compound & symmetry & case & experiment & method & remark & result \\
\hline
Ag2CuAl & P3m1 & - & - & MACE-MPA-0 (machine-learned potential) & without LO-TO splitting & maximum zone-center phonon frequency (no LO-TO splitting) 270 1/cm \\
copper(I) orthovanadate & I-42m & at 4 GPa & - & PBE & - & dilatation ΔV/V -3.103 % \\
AlTaO4 & C2/m & -1.5% biaxial strain in the (001) plane & unstrained AlTaO4 (C2/m): volume 11.73 Å³/atom (diffraction) & PET-MAD-S 1.6+D3(BJ) (machine-learned potential) & - & cell volume per atom 11.4 Å³ per atom \\
NbWMoSi6 & Fmm2 & +2.4% biaxial strain in the (001) plane & - & revTPSS & - & density of states within about 0.2 eV of the Fermi energy 0.300 states/eV per atom \\